Simulation summary

HSE06 run on Co4Al5Si [C2/m], (010) surface, 7.9 Å film finished: work function Φ = 4.66 eV
PET-OMat-S (machine-learned potential) run on NiTi [Pnma], Nb substituting for Ti, 1 in 16 finished: ΔE_sub = 0.58 eV
vdW-DF3-opt1 run on Ir₄Nb₅Rh [P4/mmm], Pt_Rh, 1 in every 4 substituted finished: ΔE_sub = -0.58 eV
HISS run on RhAsS [Pca21], (010) surface, 11.5 Å film finished: electron affinity χ = 4.52 eV
r²SCAN run on BaGe2 [P4332] finished: volume per atom = 27.8 Å^3/atom; vs observed: BaGe2 (I41/amd): volume 27.76 Å³/atom (diffraction)
PBEsol run on Ga₂O₄SSb₂Se [I4mm] finished: static k value = 81.0
PBEsol run on RbSe₂Ti, (001)-oriented slab, ~8 Å thick, indexed on the ordered crystal's axes, outermost Se replaced by S finished: net spin moment = 0.25 μB/atom
HSE06 run on H₆KRhSr [F4̄3m] finished: computed widest DOS gap near the Fermi level E_F = 4.409 eV, computed highest occupied to lowest unoccupied eigenvalue gap = 4.409 eV